crystal & symmetry & system & method & remark & calculated E$_g$ (direct) [eV] & measured \\
\hline
(001)-oriented orthorhombic calcium zirconium oxide surface & - & 11.1 Å film & r2SCAN+rVV10 & - & 4.396 & - \\
(10$\bar{1}$0)-oriented Pb$_2$Sn$_2$SeTe$_3$ surface & R$\bar{3}$m & 5.1 Å film & HSE06 & - & 1.008 & - \\
SnSiGe2 & Imm2 & (110) surface, 11.8 Å film, hydrogen-capped & HSE06 & - & 1.777 & - \\
InAlBi2 & I-42d & (110) surface, 4.6 Å film & rev-vdW-DF2 & - & 1.104 & - \\
pyrite-type PbO2 & Pa-3 & (001) surface, 8.1 Å film & r2SCAN & - & 0.669 & - \\
Be2HgZnS4 & Cm & (010) surface, 7.3 Å film & HSE06 & - & 3.337 & - \\
RhAsP & P21/c & - & LDA & - & 0.538 & - \\
(100)-oriented Cs$_5$HBr$_4$ surface & I4/mmm & 10.1 Å film & HSE06 & - & 3.399 & - \\
(010)-oriented Hg$_2$Zn$_2$STe$_3$ surface & Cm & 6.5 Å film & HSE12 & - & 2.442 & - \\
stannite CuZn$_2$InS$_4$ & - & - & LDA & - & 0.676 & - \\
BiInSb$_2$Te$_6$ & Pm & two-dimensional (2D) nanosheet, 1 layer & MGGAC & - & 1.201 & - \\
CuPtBiS3 & P212121 & - & PBEsol & - & 0.540 & - \\
gallium(II) iodide (GaI$_2$) & C2 & (100) surface plane, 20.6 Å film & HSE06 & - & 3.409 & - \\
In$_5$NP$_4$ & R3m & - & HISS & - & 0.205 & - \\
HgPtCl$_6$ & C2/m & two-dimensional (2D) nanosheet, 3 layers & SCAN+rVV10 & - & 1.583 & - \\
(100)-oriented MgPb$_2$SSe$_2$ surface & Imm2 & 4.1 Å film & LDA & - & 1.857 & - \\
SrAgBiSe$_3$ & P2$_1$/m & - & r2SCAN & - & 1.210 & - \\
aluminum nitride (AlN) & P4$_2$/mnm & (110) surface plane, 13.1 Å film & AM05 & - & 2.628 & AlN (F-43m): smallest direct gap 5.93 eV (film, spectroscopic ellipsometry) \\
CaSn$_2$Te$_3$ & P$\bar{3}$m1 & - & HISS & - & 1.083 & - \\
(001)-oriented rock-salt lead polonide surface & - & 9.9 Å film & HSE06 & - & 0.867 & - \\
(100)-oriented Ga$_2$AlNP$_2$ surface & I$\bar{4}$m2 & 3.6 Å film & HSE06 & - & 2.079 & - \\
IrBiTe & P213 & (001) surface, 9.8 Å film & HSE06 & - & 0.677 & - \\
(11$\bar{2}$0)-oriented CdIn$_4$As$_4$Se surface & R3m & 8.6 Å film & SOGGA & - & 0.916 & - \\
Cs2Se & - & (010) film, about 10 Å thick, with Tl for the outermost Cs & HSEsol & - & 2.699 & - \\
(101)-oriented Y$_2$Sc$_4$Sn$_3$O$_2$ surface & I4/mmm & 8.5 Å film & PBEsol & doubtful: the gap is so narrow that the bands may be crossed or inverted & 0.029 & - \\
(001)-oriented pyrite-type iron ditelluride surface & - & 15.4 Å film & HSE06 & - & 1.411 & - \\
(010)-oriented KH$_2$N surface & P2$_1$2$_1$2 & 10.5 Å film & HSE12s & - & 3.077 & - \\
BiSb$_5$SeTe$_8$ & Cm & two-dimensional (2D) nanosheet, 2 layers & HSE06+D3 & - & 0.798 & - \\
Pb3CdSnTe5 & Cm & (010) surface, 6.7 Å film & HISS & - & 0.946 & - \\
(100)-oriented NaBTiO$_4$ surface & I$\bar{4}$ & 12.3 Å film & HSE06 & - & 2.387 & - \\
(111)-oriented antifluorite dimagnesium carbide surface & - & 18.8 Å film & HSE12s & - & 1.445 & - \\
Cs2CaCd2S4 & C2/m & - & PBEsol & - & 1.954 & - \\